crystal & space group & case & method & remark & formation energy per atom [eV atom⁻¹] & experiment \\
\hline
Pb$_{2}$CGe & #156 & - & LDA+SOC & doubtful: it includes the strain energy of another functional's geometry & 1.13 & - \\
LaCuSbCl & #160 & - & revPBE & - & -0.65 & - \\
FeRu$_{3}$Zn$_{2}$Si$_{2}$ & #107 & - & GGA-PBE & - & -0.29 & - \\
Ag2H6SeSO10 & P1 & - & MACE-MPA-0 (machine-learned potential) & - & -1.04 & - \\
ScVC$_{2}$ & #166 & - & RPBE & doubtful: it includes the strain energy of another functional's geometry & -0.52 & - \\
CdO & #225 & - & DFT-LDA & - & -1.25 & formation enthalpy = -61.7 kcal/mol (monteponite, 298 K) \\
Hf$_{2}$CGe & #44 & - & GGA-PBEsol & - & -0.23 & - \\
InB$_{4}$AsSb$_{4}$ & #160 & - & MACE-MPA-0 (machine-learned potential) & - & 0.32 & - \\
GeBi$_{2}$Te$_{4}$ & - & nanosheet & vdW-DF-C09 & - & -0.14 & - \\
Au$_{3}$AsSe$_{4}$ & #121 & - & vdW-DF-C09 & - & 0.25 & - \\
Ni2MgSn & Fm-3m & - & GGA-PBE & - & -0.16 & - \\
BaSi$_{2}$ & #191 & - & GGA-PBEsol & - & -0.42 & BaSi2 (Pnma): formation enthalpy = -140 kJ/mol (powder, Knudsen effusion vapour pressures) \\
In2AuSb3 & P-3m1 & - & r2SCAN meta-GGA & - & -0.05 & - \\
SrLaZnTaO$_{6}$ & #216 & - & GGA-PBEsol & - & -2.97 & - \\
SnNbGe$_{2}$ & #156 & - & GGA-PBE & - & 0.51 & - \\
EuGe2-type SrGe$_{2}$ & - & - & GGA-PBE & - & -0.50 & - \\